Task: estimate the r2SCAN meta-GGA result for KLaSn2O6 (#225).
Answer: V/N 13.3 Å³ per atom

Task: estimate the HSE06@PBE result for MgZnO2 (#115) ((001) plane strained biaxially by +0.75%).
Answer: calculated minimum direct band gap 3.594 eV
In the lab, MgZnO2 (alloy, P63mc) shows a band gap of 4.5 eV (film).

Task: estimate the PBE0@PBE result for Ga2AlP2As (#156).
Answer: calculated minimum direct band gap 2.505 eV

Task: estimate the r2SCAN meta-GGA result for SrPbBi4O8 (#38).
Answer: directionally averaged hole effective mass (harmonic mean) 1.021 m₀

Task: estimate the PET-MAD-S 1.6 (machine-learned potential) result for In2GaAlP4 (#82) ((100) plane strained biaxially by +2%).
Answer: energy difference ΔE with respect to the unstrained lattice 5.875 meV/atom and mean biaxial stress (tension positive) 1.971 GPa

Task: estimate the GGA-PBE result for TaNbN2 (#12) (-2.4% [100] uniaxial strain, lateral dimensions fixed).
Answer: calculated E_gap 0.00 eV

Q: What does GGA-PBE give for FeCoPtNi (#47)?
A: The lowest zone-centre optic mode frequency (negative when imaginary) is 126.4 cm-1.

Task: estimate the GGA-PBE result for Mg2AsI (P3m1) (-1.5% biaxial strain in the (10-10) plane).
Answer: calculated minimum direct band gap 1.561 eV